formula  space group  case  theory  remark  highest phonon wavenumber at q = 0 (without LO–TO splitting) [1/cm]  experiment
tetragonal GaIn2Zr  I4/mmm, tetragonal  under an applied pressure of 0.5 GPa  PET-MAD-S 1.6 (machine-learned potential)  without LO-TO splitting  193  -
orthorhombic Pt2RhZn  Cmmm, orthorhombic  -  rev-vdW-DF2  without LO-TO splitting  227  -
trigonal Ge6SSeTe4  P3m1, trigonal  (0001) biaxial strain, ε_∥ = -3%, ε_⊥ = 0  rVV10  without LO-TO splitting  232  -
tetragonal B2BaCPt2  I4/mmm, tetragonal  -  PBEsol  without LO-TO splitting  1254  -
Cs3TaS2Se2  Fmm2  -  PET-OMAD-S (machine-learned potential)  without LO-TO splitting  428  -
InTaO4  Cmmm  -  PBEsol  without LO-TO splitting  792  InTaO4 (P2/c): highest zone-centre phonon 829 cm⁻¹ (powder, Raman scattering)
monoclinic AcLuNa2Te4  P2/m, monoclinic  -  HSE06  without LO-TO splitting  154  -
monoclinic Ag5BiF8  C2/m, monoclinic  -  PET-MAD-S 1.6 (machine-learned potential)  without LO-TO splitting  417  -